Computed values

PBE+D3(BJ) gives the (100) surface of Mg2Sn3O8 in C2/m (9.9 Å film) an EA of 4.1 eV.

DFT-PBE gives a B2PSb(11-20) slab in P3m1 (slab thickness = 3.5 Å) an EA of 4.4 eV.

DFT-r2SCAN predicts that an ordered Ge0.5Sn0.5O2(0 0 1) slab in P2_1/c (slab thickness = 5.1 Å) has an EA of 6.0 eV.

vdW-DF-cx predicts that an atomically thin sheet of HgI2-type zinc chloride (3-layer-thick film) has an EA of 3.6 eV.

WC predicts that a Cl6CsKSn(1 1 0) slab in F-43m (slab thickness = 7.4 Å) has an EA of 4.5 eV.

DFT-PBEsol gives a neutral Te-on-Se antisite (site 2 of 3) in a sheet of InSb3Se3Te3 (20-atom cell) an EA of 4.7 eV.

DFT-HSE06 gives the (110) surface of SrCaPBr in P4/mmm (6.1 Å film) an EA of 2.2 eV.

r2SCAN+D3(BJ) gives a sheet of GeSSe in P3m1 (1 layer) (remark: doubtful) an EA of 5.5 eV.

PBE+D3(BJ) predicts that the (11-20) surface of Ga2NAs in P3m1 (3.6 Å film) has an EA of 3.1 eV.

DFT-r2SCAN gives the (0001) surface of α-quartz GeO2 in P3221 (9.5 Å film) an EA of 4.4 eV.

r2SCAN+rVV10 predicts that an atomically thin sheet of theophrastite (H2NiO2) (2-layer-thick film) has an EA of 0.9 eV.

DFT-PBEsol predicts that an atomically thin sheet of ordered GeS0.5Se0.5 in P2_1/m (4-layer-thick film) has an EA of 3.8 eV.

LAK gives the (11-20) surface of MgCdTe2 in R3m (7.0 Å film) an EA of 3.4 eV.

DFT (LDA) predicts that Ge substituting for B in a sheet of BN (1 in 16) (remark: doubtful) has an EA of 4.5 eV.

DFT (LDA) gives a (0001)-oriented surface of low quartz (silica) (slab thickness = 12.7 Å) an EA of 4.4 eV. As measured, SiO2 (phase not stated) has an electron affinity of 0.9 eV.

DFT-PBE predicts that an ordered Si0.5Ge0.5O2(1 0 0) slab in Cmmm (slab thickness = 9.2 Å) has an EA of 5.6 eV.

DFT-r2SCAN predicts that an atomically thin sheet of ordered GeTe0.5Se0.5 has an EA of 3.3 eV.

HSEsol gives an AlAs3Ga2(1 0 0) slab in I-4m2 (slab thickness = 8.1 Å) an EA of 3.8 eV.

DFT (LDA) gives an atomically thin sheet of CdI2-type manganese(II) iodide (1 layer thick) (remark: not the ground state) an EA of 4.7 eV.

DFT-r2SCAN predicts that an atomically thin sheet of Mo2SSe2Te in P2_1/m (2-layer-thick film) has an EA of 4.1 eV.

BLYP gives an ordered Si0.5Ge0.5(0 1 0) slab in Cm (6.0-Å-thick slab passivated with hydrogen) an EA of 3.0 eV.

DFT-PBE gives an O7Sc2SiTi(0 1 0) slab in Cm (slab thickness = 8.6 Å) an EA of 2.4 eV.

HSE06@PBE predicts that a wurtzite zinc oxide(10-10) slab in P6_3mc (slab thickness = 11.4 Å) has an EA of 4.7 eV. In experiments on it, the electron affinity is 4.6 eV (single crystal, (10-10) face, sputtered and annealed, extrapolated to time zero after annealing, ARUPS).

DFT (LDA) gives a wurtzite cadmium oxide(11-20) slab (slab thickness = 5.5 Å) an EA of 5.3 eV.

DFT-PBE gives the (11-20) surface of La2WO6 in R-3 (12.8 Å film) an EA of 2.8 eV.

HSEsol gives the (001) surface of galena (PbS) in Fm-3m (14.7 Å film) an EA of 3.5 eV. In the lab, PbS (Fm-3m) shows an electron affinity of 4.6 eV (300 K).

DFT-r2SCAN predicts that the (100) surface of GaAl2As3 in I-4m2 (8.0 Å film) has an EA of 4.1 eV.

DFT-PBE predicts that the (11-20) surface of GaAl2P3 in P3m1 (3.9 Å film) has an EA of 3.8 eV.

SCAN predicts that an ordered Cd0.5Zn0.5O(11-20) slab in R3m (slab thickness = 6.9 Å) has an EA of 4.7 eV.

DFT-HSE06 predicts that a sheet of InGaSe2 in P-3m1 (1 layer) (remark: doubtful) has an EA of 4.1 eV.

vdW-DF-cx gives an atomically thin sheet of ordered MoS0.5Se1.5 in P2/m (2-layer-thick film) an EA of 4.4 eV.

rev-vdW-DF2 gives an atomically thin sheet of orthorhombic germanium monosulfide (3-layer-thick film) an EA of 3.8 eV. In the lab, GeS (Pnma) shows an electron affinity of 4.11 eV (photoemission ionisation energy minus band gap).